Simulation summary

crystal, symmetry, system, method, remark, average volume per atom [Å3/atom], experiment
Ag2HgGeO4, Ama2, -, DFT-PBEsol, -, 15.0, -
C20H14F4O4, P-1, at a pressure of 0.5 GPa, HSE06+D3(BJ), -, 9.8, "C20H14F4O4 (P-1) at ambient pressure: volume 10.56 Å³/atom (203 K, diffraction)"
intermetallic Ti2Bi, I4/mmm, at a pressure of 2 GPa, PET-OMat-S (machine-learned potential), -, 20.1, -
Hg7S3Te4, R3m, -, DFT-PBEsol, -, 30.6, -
Heusler Co2MnGa, -, -, r2SCAN-L, -, 11.5, -
C6H3F5O3Se, P-1, at a pressure of 0.5 GPa, HSE06+D3(BJ), -, 11.3, -
B2 LaP, -, -, DFT-PBEsol, -, 23.2, LaP (Fm-3m): volume 27.18 Å³/atom (diffraction)
Ti2Ru2CoCuAl2, P-4m2, -, DFT-PBEsol, -, 13.2, -
CsCl-type InSe, Pm-3m, -, MS0, -, 23.1, -
tetragonal CrB, -, -, DFT-r2SCAN, -, 8.2, CrB (Cmcm): volume 8.55 Å³/atom (diffraction)
intermetallic MoFe5, P-62m, -, DFT-PBEsol, -, 10.8, -
intermetallic Co3NiCu2, P4mm, -, PET-OMat-S (machine-learned potential), -, 11.2, -
intermetallic Au2InSn, P4/mmm, -, DFT (LDA), -, 20.1, -
Zr6GaAl, P-6m2, -, DFT-r2SCAN, -, 20.9, -
Ti2MoCoIr2Si3, Amm2, -, MACE-MPA-0 (machine-learned potential), -, 13.8, -
intermetallic Ag5Al6, Immm, -, DFT-r2SCAN, -, 17.1, -
C40 TiSi2, -, -, DFT-HSE06, -, 13.9, TiSi2 (Fddd): volume 14.14 Å³/atom (diffraction)
La8Pd2Se2S3O, C2/m, at a pressure of 4.5 GPa, SevenNet-0 (machine-learned potential), -, 24.7, -
AlSe2, P-3m1, -, rev-vdW-DF2, -, 20.9, -
intermetallic TiMnFeGa, P-43m, -, DFT-r2SCAN, doubtful, 13.7, -
Cu2TiS2Te, Imm2, -, DFT-r2SCAN, -, 21.1, -
palladium indium tin antimonide Pd4In3Sn2Sb, P3m1, -, OFR2, -, 20.9, -
cadmium rhodium fluoride CdRhF6, P-31c, -, MACE-MPA-0 (machine-learned potential), -, 14.8, -
CsH3Cu2S2O10, C2/m, -, SevenNet-0 (machine-learned potential), -, 13.6, -